First-principles data

DFT (PBEsol) predicts that V2Co in Fmmm has a S-wave velocity of the polycrystalline material of 3.036 km s⁻¹ and a Debye temperature from elastic constants of 446.7 K.
r2SCAN meta-GGA predicts that Ag2CdZrS4 in I-42m has a cell volume per atom of 24.6 Å3/atom.
r2SCAN meta-GGA predicts that Sc3Co6Cd2In in C2/m has an electronic density of states near the Fermi level (within about 0.4 eV) of 0.665 states/eV per atom, a spin polarisation near the Fermi level of -40.39 %, a maximum phonon frequency at Γ (simulation cell) of 253.5 1/cm and a largest on-site spin moment of 1.473 μB.
DFT (PBEsol) predicts that ordered Sr0.25Ca0.75Hg2 in Cm has a D_calc of 10.00 g/cm^3, an average nearest-neighbor distance ⟨dNN⟩ of 2.994 angstrom, an a-axis length of 9.853 angstrom, a length of lattice vector b of 7.172 angstrom, a c-axis length of 9.834 angstrom and a cell angle beta (conventional cell) of 120.0 degrees.
r2SCAN meta-GGA predicts that Rb2Na4Ag2SO3 in Pm has a maximum phonon frequency at Γ (simulation cell) of 580.5 1/cm.
GW (G₀W₀@r²SCAN) gives B5As2Sb3 in Imm2 a calculated band-gap energy of 1.26 eV.
r2SCAN meta-GGA predicts that InGaSc4N6 in Cm has a lowest zone-center optical phonon frequency (negative if imaginary) of 116.0 1/cm, a relative permittivity εr (electronic contribution, averaged over directions) of 6.550 and a mean long-wavelength refractive index of 2.559.
r²SCAN+rVV10 predicts that NiGa2O4 in P-3m1 (remark: without LO-TO splitting) has a highest-frequency Γ mode without LO–TO splitting of 789 1/cm.
BEEF-vdW gives ZrS2 in P63mc (-1.5% biaxial strain in the (0001) plane) (remark: without LO-TO splitting) a highest-frequency Γ mode without LO–TO splitting of 347 1/cm. As measured, unstrained ZrS2 (P-3m1) has a highest zone-centre phonon of 335 cm⁻¹ (Raman at room temperature).
DFT (PBEsol) gives Ba2Y2Li3Ag in I4mm a cell volume per atom of 29.5 Å3/atom.
DFT (PBEsol) predicts that Lu4CNO2 in I4/mmm has a bulk modulus of 173 GPa.
BLYP predicts that RhPt2Zn in C2/m has an electronic density of states near the Fermi level (within about 0.4 eV) of 0.875 states/eV per atom.
r2SCAN meta-GGA predicts that Na2ZnSiS2Se2 in Fmm2 (+1.2% biaxial strain in the (010) plane) has a cell volume per atom of 24.7 Å3/atom.
HSE06 hybrid DFT predicts that NaCl-type CdS ((110) biaxial strain, ε = -0.5%) has a calculated Eg^dir of 2.770 eV, a ΔE vs. the undeformed cell of 0.442 meV/atom and a mean in-plane stress σ∥ (positive = tensile) of -0.702 GPa. Experiment gives unstrained CdS (P63mc) a band gap of 2.4 eV (295 K).
HSE06 hybrid DFT gives ordered PbHg2Se1.5S1.5 in P1 ((001) biaxial strain, ε = +1%) a calculated band-gap energy of 1.86 eV.
DFT (PBEsol) gives TbRu2B2 in I4/mmm (-1% strain applied along the [110] axis) a lowest zone-center optical phonon frequency (negative if imaginary) of 101.2 1/cm.
r2SCAN meta-GGA predicts that B7P2As3Sb2 in R3m has a calculated band-gap energy of 0.51 eV.
HSE06 hybrid DFT predicts that MgSeO4 in I-4 has an a-axis length of 5.427 angstrom, a c-axis length of 7.832 angstrom, a D_calc of 2.408 g/cm^3 and an average nearest-neighbor distance ⟨dNN⟩ of 1.682 angstrom.
HSE06 hybrid DFT predicts that Rb2TaSCl5 in I4mm has a cell volume per atom of 30.2 Å3/atom.
optB88-vdW predicts that rocksalt SrS has a calculated band-gap energy of 2.46 eV. When it is measured, the band gap is 4.1 eV (298 K).
DFT (PBEsol) gives BaTiAs2 in P6_3/mmc ((0001) biaxial strain, ε = +3.6%) a cell volume per atom of 24.5 Å3/atom.
DFT (PBEsol) gives In2Se in P-3m1 (-1.5% biaxial strain in the (11-20) plane, other dimensions held) a lowest zone-center optical phonon frequency (negative if imaginary) of 90.43 1/cm.
r2SCAN meta-GGA predicts that Y3AuZn2 in P-3m1 has a bulk resistivity at room temperature of 51.9 μΩ cm.
rVV10 gives TlGaSSe in C2/m (+1.5% uniaxial strain along [100]) a ΔE vs. the undeformed cell of 0.652 meV/atom and a uniaxial stress (+ tensile, − compressive) of 0.547 GPa.